Computed values

Within DFT-LDA, the (100) surface of NbMo2 in Fmmm (4.8 Å film) is found to have a DOS within ~0.2 eV of E_F of 1.457 states/eV per atom.

Within PET-OMat-S (machine-learned potential), EuGe2-type strontium digermanide (112̄0) (slab thickness = 6.2 Å) is found to have a γ_surf of 0.6 J m⁻².

A B dopant on a Si site (site 4 of 8) in Ge3 Si8 Sn1 in #156 (substitution level 1/24) was studied in revPBE (remark: doubtful: it includes the strain energy of another functional's geometry), where its substitution energy E_sub equals 0.7 eV.

Al3 As1 Ga1 Sb3 (112̄0) in #160 (slab thickness = 8.6 Å) was studied in r2SCAN+rVV10, where its valence band maximum below the vacuum level equals 5.1 eV.

alpha′-CoFe (110) (slab thickness = 6.0 Å) was studied in r2SCAN meta-GGA, where its total magnetic moment per atom equals 2.3 Bohr magnetons per atom.

Within DFT (PBEsol), aluminum in #225 is found to have a cell volume per atom of 16 A^3/atom. As measured, it has a volume of 16.41 Å³/atom (diffraction).

Hg1 Se1 Te1 Zn1 (112̄0) in #156 (slab thickness = 6.5 Å) was studied in vdW-DF-cx (remark: doubtful: it includes the strain energy of another functional's geometry), where its γ_surf equals 0.3 J m⁻².

Within r2SCAN+D3(BJ), a neutral Se-on-P antisite defect in Al1 P1 Se4 in #5 (36-atom cell, μ_i = μ_i(pure element)) is found to have a formation enthalpy of 2.4 eV.

Cr1 O4 Ti1 (100) in #65 (slab thickness = 12.7 Å) was studied in DFT (PBEsol), where its work function Φ equals 6.3 eV.

Within RPBE, rock-salt scandium nitride (110) in #225 (slab thickness = 6.3 Å) is found to have a valence band maximum below the vacuum level of 2.9 eV.

Hg1 S4 Se2 Zn5 in #8 was studied in PET-OMAD-S (machine-learned potential), where its cell volume per atom equals 21 A^3/atom.

Ni1 Pt1 Si2 Ti2 in #11 was studied in DFT (PBEsol), where its DOS within ~0.4 eV of E_F equals 0.515 states/eV per atom.

Within DFT (PBE), Ge1 O4 Ti1 (010) in #65 (slab thickness = 9.8 Å) is found to have a γ_surf of 0.9 J m⁻².

Within DFT (PBE), a thin (0001)-oriented layer of Bi1 Rb3 (thickness ≈ 12 Å, Na substituted for the outermost Rb) (remark: doubtful) is found to have a work function Φ of 3.1 eV.

Within HSE06@PBE, Al1 As6 Ga4 In1 in #8 is found to have a calculated E_gap of 1.3 eV.

A neutral Ga-site vacancy (site 2 of 2) in Al1 Ga2 N6 Sc3 in #8 (simulation box of 36 atoms) was studied in DFT (PBE) (remark: doubtful), where its total magnetic moment per cell equals 2.99 μB.

A Sn dopant on an Al site (next to 8 Al and 4 Mo) in Al6 Mo1 Nb1 in #123 (substitution level 1/24) was studied in r2SCAN meta-GGA, where its DOS within ~0.4 eV of E_F equals 0.356 states/eV per atom.

Hg1 S1 Se1 Zn1 in #160 was studied in DFT-LDA, where its calculated E_gap equals 0.0 eV.

Within DFT (PBE), Ge2 Sn1 (112̄0) in #164 (4.3-Å-thick slab passivated with hydrogen) is found to have a surface energy γ relative to the bulk crystal and gas-phase H₂ of 0.350 J m⁻².

An atomically thin sheet of Sn1 Ta1 Te4 in #10 (2-layer) was studied in rVV10, where its work function Φ equals 5.2 eV.

Within r2SCAN meta-GGA, Al2 As2 Ga1 In2 Sb3 in #6 is found to have an energy relative to the composition-weighted average of In₄GaAs₂Sb₃ and Al₄GaAs₂Sb₃ in their Cm forms of 5.560 meV per atom.

The (100) surface of In4AlSb5 in Imm2 (9.1 Å film) was studied in PET-MAD-S 1.6+D3(BJ) (machine-learned potential), where its γ_surf equals 0.6 J m⁻².

An atomically thin sheet of S3 Se1 W2 in #6 (layer number N = 1) was studied in rev-vdW-DF2, where its mean NN distance equals 2.434 Å, its height difference Δz between the highest and lowest atoms equals 3.310 Å, its lattice constant a equals 3.201 Å and its b-axis length equals 5.539 Å.

C1 Nb1 Ta1 in #8 was studied in DFT (PBEsol), where its enthalpy of formation equals -0.6 eV per atom.

A Ga dopant on a Mg site in wurtzite magnesium telluride in #186 (5.56% Ga doping) was studied in DFT (PBEsol), where its lattice constant a equals 4.566 Å, its cell length c equals 7.407 Å, its mean distance between the dopant and its 4 nearest neighbours equals 2.793 Å and its ΔV_atom/V_atom equals 0.074 %.

The (010) surface of HfTi2N3 in Immm (6.5 Å film) was studied in DFT (PBE), where its calculated E_gap equals 0.0 eV.

A B dopant on a Ge site in C3 Ge1 Si4 in #215 (substitution level 1/4) was studied in DFT (PBE), where its substitution energy E_sub equals -2.0 eV.

Within r2SCAN meta-GGA, rock-salt silver chloride (001) in #225 (slab thickness = 16.3 Å) is found to have a valence band maximum below the vacuum level of 5.7 eV. Measurements on AgCl (Fm-3m) find an ionisation energy of 6 eV (photoemission threshold).

Within r2SCAN meta-GGA, C3 Ge1 O16 Si4 in #5 is found to have an energy relative to the composition-weighted average of GeSiO₄ and CSiO₄ in their C2221 forms of 15.85 meV per atom.

Within PET-OMAD-S (machine-learned potential), a neutral Mo-site vacancy in Mo2 Si6 W1 in #21 (36-atom cell, μ_i = μ_i(pure element)) is found to have a formation enthalpy of 3.1 eV.

A neutral Al-site vacancy in ReO3-type aluminium fluoride (simulation box of 32 atoms) was studied in DFT (PBE), where its calculated largest E_g near the Fermi energy equals 7.146 eV and its calculated occupied-unoccupied gap equals 0.122 eV. Experimentally, undoped AlF3 (R-3c) has a band gap of 11.0 eV (approximate value).

titanium dioxide (101̄1) in #154 (slab thickness = 3.9 Å) was studied in PET-MAD-S 1.6 (machine-learned potential), where its γ_surf equals 0.6 J m⁻². As measured, TiO2 (rutile, P42/mnm) has a mean surface energy of 2.2 J/m² (surface enthalpy).